rutile (TiO₂), -1.6% [001] uniaxial strain by DFT (PBE) (remark: without LO-TO splitting) => highest Γ-point phonon frequency 773 cm^-1; vs observed: unstrained TiO2 (P42/mnm): highest zone-centre phonon = 828 cm⁻¹ (300 K, polarised Raman)